Calculated properties

Ba₂ZnTeO₆ (Fm3̄m), (001) biaxial strain, ε = +2% by DFT-PBE => volume 15 Å³ per atom
CdZnTe₂ (I4̄2d) by MACE-MPA-0 (machine-learned potential) => volume 33 Å³ per atom
GaAlN2 (Cm) by SevenNet-0+D3(BJ) (machine-learned potential) => volume 11 Å³ per atom
half-Heusler TiNiGe (F4̄3m) by PW91 => volume 15 Å³ per atom
In5AlP6 (Pm), +1% biaxial strain in the (001) plane by DFT-PBE => volume 26 Å³ per atom
Rb5PI2 (P4/mmm), at 1 GPa by PBE+D3(BJ) => volume 49 Å³ per atom
La2Pd2Bi (P4/mbm) by PET-MAD-S 1.6 (machine-learned potential) => volume 26 Å³ per atom
Al₃NPAs (P3m1) by DFT-r2SCAN => volume 18 Å³ per atom
NbTaP2 (P-6m2), -3% uniaxial strain along [1-100] by DFT-PBE => volume 16 Å³ per atom
hexagonal barium diiodide by PBE+D3(BJ) => volume 41 Å³ per atom [experiment: BaI2 (Pnma): volume = 42.18 Å³/atom (diffraction)]
CuSn4 (Ccce), -1% biaxial strain in the (001) plane by DFT-PBE => volume 24 Å³ per atom
Sn₂GeO₂ (I4̄m2) by PBE+D3(BJ) => volume 20 Å³ per atom